Calculated properties

| Compound | Symmetry | System | Functional | Remark | Result | lab value |
|---|---|---|---|---|---|---|
| KInSbH | R3m | (11-20) face, film thickness 11.3 Å | DFT (PBEsol) | - | conduction band minimum below the vacuum level 2.67 eV | - |
| InGa3P2As2 | P-4m2 | N substituting for P, 1 in 8 | HSE06 hybrid DFT | - | energy of substitution 1.69 eV | - |
| ZrSnS₄ | C2/m | neutral S-site vacancy (next to 2 Sn and 1 Zr), relative to the pure elements, supercell of 36 atoms | HSE06+D3(BJ) | doubtful: it includes the strain energy of another functional's geometry | E_form 3.17 eV | - |
| Hf₂Zr₃N₄ | P-3m1 | (10-11) face, film thickness 10.9 Å | r2SCAN+SOC | - | work function φ 3.40 eV | - |
| Fe₆Ga₂Al | C2/m | neutral Al antisite on the Fe site (next to 1 Al, 9 Fe and 4 Ga), relative to the pure elements, supercell of 27 atoms | HSE06 hybrid DFT | doubtful: it includes the strain energy of another functional's geometry | E_form 0.45 eV | - |
| AgSbS₂ | Pnma | (100) face, film thickness 12.4 Å | HISS | - | valence band maximum below the vacuum level 6.37 eV | - |
| Cs₂KRhF₆ | Fm-3m | substitutional Ba on the K site, 1 out of 4 | HSE06 hybrid DFT | doubtful: it includes the strain energy of another functional's geometry | energy of substitution -0.69 eV | - |
| Sn₃S₅Se | - | substitutional P on the S site (site 2 of 2) in a sheet, 1 out of 20 | r2SCAN+D3(BJ) | - | total magnetic moment per cell 1 μ_B; maximum site-projected spin moment 0.298 μ_B | - |
| TaW5Mo4 | P4/mmm | - | PET-OMAD-S (machine-learned potential) | - | mean atomic volume 15.7 Å³/atom | - |
| TaNb₃Ni₂Si₄ | Cm | - | DFT (PBEsol) | - | calculated VBM–CBM gap 0.00 eV | - |
| Ca2AlTaO6 | P21/c | (010) surface, 8.1 Å film | DFT (PBEsol) | - | conduction band minimum below the vacuum level 2.65 eV | - |
| Fe₂Pt₃Ni₃ | Pmmm | neutral Ni-site vacancy (site 3 of 3), relative to the pure elements, supercell of 32 atoms | r2SCAN+rVV10 | doubtful: it includes the strain energy of another functional's geometry | E_form 1.53 eV | - |
| Ca₂Cu₂PAs | P-6m2 | neutral Cu antisite on the Ca site, periodic cell with 24 atoms | HSE06 hybrid DFT | - | N(E) within ~0.4 eV of EF 0.103 states/eV per atom | - |
| Pb₅S₂SeTe₂ | Imm2 | - | HSE06 hybrid DFT | - | unit-cell edge length a 4.380 Å; b 6.281 Å; cell parameter along the c axis 22.04 Å; crystal density 7.854 g/cm^3; average distance from each atom to its closest neighbor 3.037 Å; minimum nearest-neighbour distance 2.968 Å | - |
| Pb₂CdO₂Cl₂ | C2/m | isolated sheet, 2 ML | HSE06 hybrid DFT | - | valence band maximum below the vacuum level 6.44 eV | - |
| Ir₃Co₄ | R-3m | (11-20) face, film thickness 5.2 Å | r2SCAN meta-GGA | - | N(E) within ~0.2 eV of EF 0.899 states/eV per atom; spin polarisation in the vicinity of the Fermi level -27.83 %; maximum site-projected spin moment 2.156 μ_B | - |
| FePO₄ | C2 | substitutional As on the P site, 1 out of 4 | DFT (PBEsol) | - | calculated largest energy gap near the Fermi level 1.620 eV; calculated highest occupied to lowest unoccupied eigenvalue gap 1.620 eV | - |
| CsScMnBr₆ | P312 | (11-20) face, film thickness 13.6 Å | DFT (PBEsol) | - | E_surf 0.14 J m⁻² | - |
| Sr₄InAu₃N₄ | I4mm | - | r2SCAN meta-GGA | - | mean atomic volume 19.2 Å³/atom | - |
| Ti₄MnSe₈ | I-4m2 | neutral Ti-site vacancy, periodic cell with 26 atoms | r2SCAN meta-GGA | - | N(E) within ~0.4 eV of EF 0.213 states/eV per atom; spin polarisation in the vicinity of the Fermi level 42.52 %; total magnetic moment per cell 9.993 μ_B; maximum site-projected spin moment 4.279 μ_B | - |
| Zr3Nb2N5 | C2/m | - | PET-OMat-S (machine-learned potential) | - | mean atomic volume 11.7 Å³/atom | - |
| CsTlTe | P3m1 | (11-20) face, film thickness 7.5 Å | DFT-LDA | - | calculated VBM–CBM gap 1.06 eV | - |
| HfZr₂N | R-3m | - | r2SCAN meta-GGA | - | N(E) within ~0.2 eV of EF 0.893 states/eV per atom; average electron speed at the Fermi level 3.139 10⁵ m/s | - |
| YAuSi | - | (001) film, about 12 Å thick (on the ordered crystal's own axes), with Gd for the outermost Y | DFT (PBEsol) | - | N(E) within ~0.2 eV of EF 0.915 states/eV per atom; spin polarisation in the vicinity of the Fermi level -29.92 %; maximum site-projected spin moment 6.908 μ_B | - |
| RuIr₃ | P4/mmm | (110) face, film thickness 3.8 Å | r2SCAN meta-GGA | - | E_surf 3.21 J m⁻² | - |
| ScIrRuAs₂ | F222 | - | DFT (PBEsol) | - | N(E) within ~0.4 eV of EF 0.464 states/eV per atom; formation energy referenced to the I4/mmm phases of ScRu₂As₂ and ScIr₂As₂ -18.93 meV per atom | - |
| chalcopyrite ZnGeAs₂ | - | substitutional Ni on the Zn site, 6.25% Ni substitution | HSE06 hybrid DFT | doubtful | calculated largest energy gap near the Fermi level 0.660 eV; calculated highest occupied to lowest unoccupied eigenvalue gap 0.660 eV; total magnetic moment per cell 2 μ_B | undoped ZnGeAs2 (I-42d): band gap = 1.15 eV |
| CsBiSSe | R3m | - | r2SCAN meta-GGA | doubtful | hole effective mass (harmonic mean over directions) 0.762 mₑ | - |
| ZrAg₂Si₂ | Fmmm | - | DFT (PBEsol) | doubtful: it relaxed to a cell whose proportions differ from the given one's by over 8% | mean atomic volume 16.6 Å³/atom | - |
| NbWSe3Te | P3m1 | - | rVV10 | - | N(E) within ~0.4 eV of EF 0.521 states/eV per atom | - |
| Nb₃WS₈ | Cm | substitutional Ta on the Nb site (site 2 of 3), 1 out of 9 | DFT-LDA | - | N(E) within ~0.4 eV of EF 0.561 states/eV per atom | - |
| Hf₂TaNi | P4/mmm | (110) face, film thickness 13.2 Å | r2SCAN+rVV10 | - | E_surf 2.26 J m⁻² | - |